Calculated properties

PBE+D3(BJ) run on Mg4STe3 in P3m1, neutral Mg vacancy (V(Mg)) (site 2 of 4), 32-atom supercell (remark: doubtful: the moment doesn't fit the electron count, so bands are partly filled on this k-mesh) finished: total spin moment ms of the cell = 0.609 μB, largest single-site spin moment (m_max) = 0.095 μB
RPBE+D3(BJ) run on indium arsenide, slab model of the (110) surface, thickness ~9 Å, P replacing the outermost As atoms finished: ionization energy = 5.2 eV
MACE-MPA-0 (machine-learned potential) run on (101)-oriented BeTa2 surface in I4/mcm, thickness t = 3.8 Å finished: surface energy per unit area = 2.6 J/m2
rev-vdW-DF2 run on (001)-oriented rock-salt lanthanum antimonide surface in Fm-3m, thickness t = 13.1 Å (remark: doubtful: it includes the strain energy of another functional's geometry) finished: surface energy per unit area = 0.7 J/m2
PET-OMat-S (machine-learned potential) run on HfTaNb4N6 in Amm2, neutral Nb vacancy (site 1 of 4), 24-atom cell, from the pure elements finished: formation enthalpy = 2.3 eV
PBEsol run on InAl4Sb5 in Cm finished: lattice parameter a = 7.640 Å, b-axis length = 4.411 Å, unit cell dimension c = 18.19 Å
AM05 run on Au2CuMn3Sn2 in Amm2 (remark: doubtful: it includes the strain energy of another functional's geometry) finished: formation enthalpy = 0.1 eV atom⁻¹
PBEsol run on S2Se10Sn4TaV, nanosheet finished: DOS near EF (about ±0.4 eV) = 0.316 states/eV per atom
PBEsol run on Br2Cu3O4Sr2 in I4/mmm, N substitutional on O (N(O)), 25% N-doped finished: lattice parameter a = 5.423 Å, unit cell dimension c = 13.51 Å, average distance from the dopant site to its 3 nearest neighbors = 1.843 Å, lattice volume change on a per-atom basis = 0.761 %
PBE+D3(BJ) run on Cl8HfZr in P1, Te substitutional on Cl (Te(Cl)) (site 4 of 4), 1 of 24 replaced finished: total spin moment ms of the cell = 1 μB, largest single-site spin moment (m_max) = 0.438 μB
PET-OMAD-S+D3(BJ) (machine-learned potential) run on Ga3In3Se2Te4 in Cm, Br substitutional on Te (Br(Te)) (site 2 of 4), 1 of 12 replaced finished: energy of substitution = -0.4 eV
PET-OMat-S (machine-learned potential) run on α-quartz silica finished: volume = 13 Å^3/atom; vs measured: volume 12.56 Å³/atom (diffraction)
PBEsol run on MoS6TaW, neutral S vacancy (V(S)) (next to 1 Ta and 2 W) in a sheet, 27-atom supercell finished: DOS near EF (about ±0.4 eV) = 0.435 states/eV per atom
PBE0@PBE run on O6Si2SnZn in C2/c finished: calculated Eg^dir = 5.049 eV
PBE run on Se2SnZn in R3m, nanosheet, 1L (remark: doubtful: it includes the strain energy of another functional's geometry) finished: formation enthalpy = -0.4 eV atom⁻¹
HSE06 run on (100)-oriented HfO6Sr2Zr surface in I4/m, thickness t = 11.5 Å finished: calculated Eg^dir = 5.322 eV
r2SCAN run on (010)-oriented Al2In2N3P surface in Cm, thickness t = 7.0 Å finished: surface energy per unit area = 1.1 J/m2
PBEsol run on GeN4Si2 in Pm, neutral N vacancy (V(N)) (site 2 of 8), 28-atom supercell finished: calculated largest Eg near the Fermi energy = 1.168 eV, calculated electronic gap between occupied and empty levels = 0.000 eV
PBEsol run on AlBiGaInSb4 in I-4 finished: volume = 34 Å^3/atom
PBE run on 4H-Cu in P63/mmc finished: DOS near EF (about ±0.4 eV) = 0.313 states/eV per atom
PBEsol run on (100)-oriented Al2N5Sc3 surface in C2/m, thickness t = 8.8 Å finished: ionization energy = 4.0 eV
PET-OMat-S (machine-learned potential) run on (11-20)-oriented AuInSb2 surface in P3m1, thickness t = 8.6 Å finished: surface energy per unit area = 0.2 J/m2
PBEsol run on Al3Ga2InN6 in Cm, C substitutional on N (C(N)) (next to 1 Al, 1 Ga and 2 In), 1 of 18 replaced (remark: doubtful: two programs disagree under PBEsol) finished: total spin moment ms of the cell = 0.998 μB
LDA run on TaW, (100) film, about 11 Å thick finished: WF = 4.3 eV
optB88-vdW run on (010)-oriented Pb4S3SnTe2 surface in I4mm, thickness t = 9.3 Å finished: ionization energy = 4.2 eV
PBEsol run on (11-20)-oriented β-tungsten disilicide surface, thickness t = 3.1 Å finished: surface energy per unit area = 2.4 J/m2
PBE run on (11-20)-oriented S3Se2Zn5 surface in R3m, thickness t = 7.6 Å finished: electron affinity (EA) = 3.4 eV
PBEsol run on (001)-oriented rock-salt titanium carbide surface, thickness t = 6.4 Å finished: surface energy per unit area = 1.9 J/m2; vs measured: TiC (Fm-3m): mean surface energy 1.19 J/m² (face)
r2SCAN run on HfZrTaSe6, Bi substituting for Se (next to 2 Ta and 1 Zr) in a sheet, 1 in 18 (remark: doubtful) finished: WF = 4.9 eV
r2SCAN run on SnGeSi2O8 in C2, neutral O vacancy (site 3 of 4), 24-atom cell finished: calculated largest Eg near the Fermi energy = 3.931 eV, calculated electronic gap between occupied and empty levels = 3.931 eV
PBE run on Mg2GeSiN4 in Pc finished: lattice parameter a = 5.129 Å, b-axis length = 6.591 Å, unit cell dimension c = 5.425 Å
AM05 run on Ge3Si in P-1, In substitutional on Si (In(Si)), 1 of 8 replaced finished: calculated electronic gap between occupied and empty levels = 0.000 eV